Simulation summary

We ran PBE+D3(BJ) on Bi4O3Se3 (space group C2) and found that its computed bandgap energy is 0.3 eV.
When BiSbTe₄ (space group #12) is calculated with DFT-PBEsol, the E_f is -0.1 eV/atom.
When PbTiO₂S (space group #38) (12 GPa) is calculated with DFT-PBE, the mean atomic volume is 15 Å^3/atom.
We ran PET-OMat-S (machine-learned potential) on CsPb₂Br₅ (space group #140) and found that its mean atomic volume is 37 Å^3/atom.
We ran DFT-PBE on VNbN₂ (space group #156) (1.5 GPa) and found that its a-axis lattice constant is 3.097 angstrom, its c-axis lattice parameter is 5.724 angstrom, its density ρ is 6.003 g/cc, its average nearest-neighbor distance is 1.904 angstrom, its shortest center-to-vertex distance in the Nb coordination polyhedron is 2.015 angstrom and its longest Nb bond length in the first coordination shell is 2.118 angstrom.
We ran DFT-r2SCAN on ZrTiGe2 (space group Amm2) and found that its electronic density of states near the Fermi level (within about 0.2 eV) is 0.358 states/eV per atom and its ⟨v_F⟩ is 3.941 10⁵ m/s.
When NiBi₂SiO₆ (space group #146) is calculated with PBEsol+U (remark: doubtful: this method may have relaxed the cell to another structure than the given one), the average electron effective mass is 0.33 m_0.
When Pt3Al4 (space group C2/m) is calculated with revPBE, the electronic density of states near the Fermi level (within about 0.2 eV) is 0.369 states/eV per atom.
We ran MACE-MPA-0 (machine-learned potential) on Re₂Cr (space group #164) and found that its bulk modulus B_0 is 235 GPa.
When perovskite BaZrS3 (space group Pnma) is calculated with DFT (LDA), the computed bandgap energy is 0.6 eV. As measured, it has a band gap of 1.81 eV (distorted perovskite, ceramic, 300 K, photoluminescence).
We ran PBE+D3(BJ) on In₄S₃Te₃ (space group #12) and found that its mean atomic volume is 27 Å^3/atom.
We ran GW (G0W0@PBE) on 2H-SiC (space group P63mc) (-1% uniaxial strain along [0001]) and found that its computed bandgap energy is 3.1 eV. In experiments on unstrained SiC (2H, P63mc), the band gap is 3.2 eV.
We ran DFT-PBEsol on mercury titanate (space group #74) and found that its density ρ is 8.680 g/cc, its average nearest-neighbor distance is 2.015 angstrom, its a-axis lattice constant is 5.542 angstrom, its cell length b is 7.646 angstrom, its c-axis lattice parameter is 5.355 angstrom and its mean distance between the mercury site and the 5 closest atoms is 2.371 angstrom.
When HfSnS2Se2 (space group P3m1) (on the lattice of TiSnS2Se2) is calculated with PBE+D3(BJ), the average nearest-neighbor distance is 2.581 angstrom and the mean distance between the hafnium site and the 6 closest atoms is 2.587 angstrom.
We ran PBE+D3(BJ) on 3R-tungsten(IV) sulfide (1.5 GPa) and found that its lowest ω_opt(Γ) (< 0 if imaginary) is 299.9 cm^-1.
We ran DFT-PBEsol on Be₃MgS₃Se (space group #160) and found that its bulk modulus B_0 is 78 GPa.
We ran MACE-MPA-0 (machine-learned potential) on PbB₂SiO₆ (space group #148) and found that its second-order elastic constant C44 is 43.86 GPa, its ν (Hill average) is 0.301, its longitudinal sound velocity v_l (polycrystalline) is 6.461 km s⁻¹, its transverse elastic wave velocity in the polycrystal is 3.450 km s⁻¹ and its Debye temperature from elastic constants is 522.1 K.
When scrutinyite-type tin(IV) oxide is calculated with r²SCAN0, the computed smallest valence-to-conduction band gap at the same k-point is 3.746 eV. Experiment gives SnO2 (Pbcn) a band gap of 3.74 eV (film, optical transmission).
When MgHgZn₂S₄ (space group #156) (P3m1 ordering, 40% unlike pairs) is calculated with DFT-PBE, the relative energy vs. the P3m1 ordering with 20% heteroatomic pairs is 0.498 meV atom⁻¹.
We ran PBE+D3(BJ) on RbSn₂PCl₆ (space group #123) (under biaxial strain of +2.4% in the (100) plane) and found that its electronic density of states near the Fermi level (within about 0.2 eV) is 1.456 states/eV per atom.
When NbTa₂C₃ (space group #164) is calculated with DFT-PBEsol, the electronic density of states near the Fermi level (within about 0.4 eV) is 0.328 states/eV per atom.
We ran PW91 on Fe₂CoNiB₄ (space group #6) and found that its electronic density of states near the Fermi level (within about 0.2 eV) is 0.525 states/eV per atom.
When cubic perovskite cesium strontium trifluoride is calculated with DFT-PBEsol, the average electron effective mass is 0.46 m_0.
We ran CHGNet 0.3.0 (machine-learned potential) on cubic perovskite lead hafnium oxide and found that its lowest ω_opt(Γ) (< 0 if imaginary) is -137.6 cm^-1.